Computed values

Within r2SCAN+SOC, the Au3Pd2Ca2 (001) surface (C2/m, monoclinic) (12.8-Å-thick slab) is found to have a density of states within about 0.2 eV of the Fermi energy of 0.339 states/eV per atom.

Within hybrid DFT (HSE06), the Al4NiRh2Ir (10-10) surface (R-3m, rhombohedral) (3.6-Å-thick slab) is found to have a density of states within about 0.2 eV of the Fermi energy of 0.229 states/eV per atom.

Within vdW-DF3-opt1, a slab cut parallel to the (110) plane of BiRb3 (~10 Å thick, outermost Rb replaced by K) (remark: doubtful) is found to have an E_vac − E_F of 2.9 eV.

Within r2SCAN+SOC, the (11-20) surface of HfTi2C2 (R-3m) (6.3 Å film) (remark: doubtful: it includes the strain energy of another functional's geometry) is found to have an E_surf of 3.0 J m⁻².

An atomically thin sheet of Pt5Se9Te (Cm, monoclinic) (1L nanosheet) was studied in BEEF-vdW (remark: doubtful), where its electron affinity (EA) equals 4.7 eV.

Within DFT-LDA, the In2CuCa (010) surface (Cmcm, orthorhombic) (5.3-Å-thick slab) is found to have an E_surf of 1.0 J m⁻².

An atomically thin sheet of Ge2STe (Pmc21, orthorhombic) (4L) was studied in hybrid DFT (HSE06), where its calculated lowest direct bandgap equals 0.794 eV.

Within DFT (r2SCAN), Rb2MgCrH6 (P-3m1) is found to have a compression modulus of 21 GPa.

A slab cut parallel to the (101) plane of Sc2Y2La (~12 Å thick, indexed on the ordered crystal's axes, outermost Sc replaced by Zr) was studied in DFT (PBEsol), where its mean nearest-neighbour distance equals 3.147 angstrom, its out-of-plane distance between the outermost atoms equals 10.66 angstrom and its substituent–host NN distance in the slab equals 3.036 angstrom.

Within r2SCAN+SOC, a Pb atom occupying an Ag lattice site in SnAg2BeTe4 (I-42m, tetragonal) (1-in-8 replacement) (remark: doubtful: the average over energy may be far from the value at the Fermi level itself, and can even change the other way) is found to have a density of states within about 0.4 eV of the Fermi energy of 0.227 states/eV per atom.

A slab cut parallel to the (11-20) plane of Sr2AsI (film thickness ~9 Å, plane indexed on the ordered lattice) was studied in DFT (PBEsol), where its unit-cell parameter a equals 7.885 angstrom, its lattice parameter b equals 8.155 angstrom, its mean nearest-neighbour distance equals 3.058 angstrom and its out-of-plane distance between the outermost atoms equals 6.797 angstrom.

Within hybrid DFT (HSE06), the (010) surface of BeZnS2 (Pmc21) (18.8 Å film) is found to have a calculated lowest direct bandgap of 4.284 eV.

Within DFT-LDA, Ti (P6/mmm, hexagonal) is found to have a calculated E_gap of 0.0 eV. As measured, Ti (P63/mmc) has a band gap of 0 eV (a metal, no gap).

A neutral Li interstitial in ZrW2MoS8 (Cm) (24-atom cell, from the pure elements) was studied in PET-OMAD-S (machine-learned potential) (remark: doubtful: it includes the strain energy of another functional's geometry), where its defect formation energy equals -2.2 eV.

Within MACE-MPA-0 (machine-learned potential), BaRbBr3 (Pmmn, orthorhombic) (remark: without LO-TO splitting) is found to have a highest optical phonon frequency at Γ of 126 cm^-1.

Within hybrid DFT (HSE06), a C atom occupying a P lattice site (5-fold site) in WP2 (Cmc21, orthorhombic) (C doping level: 6.25%) is found to have a density of states within about 0.4 eV of the Fermi energy of 0.155 states/eV per atom.

Within hybrid DFT (HSE06), an Al atom occupying an In lattice site (next to 1 N) in In4NPAs2 (Pmm2, orthorhombic) (1-in-16 replacement) (remark: doubtful: it includes the strain energy of another functional's geometry) is found to have a substitution energy of -1.1 eV.

The (11-20) surface of Cd3Hg2S2Te3 (R3m) (4.4 Å film) was studied in hybrid DFT (HSE06), where its calculated lowest direct bandgap equals 2.430 eV.

Within MACE-MPA-0 (machine-learned potential), a neutral V vacancy in Hf2VN3 (P-3m1) (24-atom cell, from the pure elements) is found to have a defect formation energy of 1.3 eV.

A Mg atom occupying a Mn lattice site in MnCaF5 (C2/c, monoclinic) (1-in-4 replacement) was studied in vdW-DF2 (remark: not the ground state), where its cell spin magnetic moment equals 11 μB and its maximum site-projected spin moment equals 3.343 μB.

Zn substituting for Al in CaGa3Al (I4mm) (1 in 9) was studied in PET-OMAD-S (machine-learned potential), where its substitution energy equals -0.3 eV.

Cr substituting for Pd in PdIn (Pm-3m) (1 in 16) was studied in DFT (PBEsol), where its substitution energy equals 2.1 eV.

Within DFT (r2SCAN), the Ni2Sr2As2N (010) surface (C2/m, monoclinic) (9.9-Å-thick slab) is found to have a density of states within about 0.2 eV of the Fermi energy of 0.552 states/eV per atom.

A neutral La-on-Zn antisite (site 2 of 3) in La2RhAu3Zn4 (P-4m2) (30-atom cell) was studied in hybrid DFT (HSE06), where its density of states within about 0.4 eV of the Fermi energy equals 0.495 states/eV per atom.

Within r2SCAN+SOC, the (100) surface of HfTaSi (P4/nmm) (5.7 Å film) is found to have a calculated E_gap of 0.0 eV.

the PtY2Si (001) surface (P21/m, monoclinic) (7.3-Å-thick slab) was studied in HSEsol+SOC (remark: doubtful), where its E_vac − E_F equals 2.6 eV.

Within DFT-LDA, neutral Zr on the Mg site (site 4 of 5) in ZrMg14Ca (P4/mmm, tetragonal) (32-atom cell, μ_i = μ_i(pure element)) (remark: doubtful: it includes the strain energy of another functional's geometry) is found to have a defect formation energy of 0.3 eV.

Ir4Ti4SiGe3 (Pm, monoclinic) was studied in hybrid DFT (HSE06) (remark: doubtful: the cells may differ in a second way, such as a distortion that only some of them made, so their differences needn't come from the stated change), where its formation energy from the elements equals -0.9 eV atom⁻¹.

Within r2SCAN-L, Ga2In2P3Sb (Cm, monoclinic) is found to have a density of states within about 0.4 eV of the Fermi energy of 0.033 states/eV per atom.

Within DFT (r2SCAN), a neutral Cu vacancy in CuIrCa4 (C2/c, monoclinic) (24-atom cell, μ_i = μ_i(pure element)) is found to have a defect formation energy of 0.1 eV.

Within rVV10, InAgMg14 (P4/mmm, tetragonal) is found to have a density of states within about 0.4 eV of the Fermi energy of 0.423 states/eV per atom.

A neutral Mg vacancy (next to 6 Mg, 2 Y and 4 Zn) in Zn5YMg7 (Cm, monoclinic) (26-atom cell, μ_i = μ_i(pure element)) was studied in DFT (r2SCAN), where its defect formation energy equals 0.8 eV.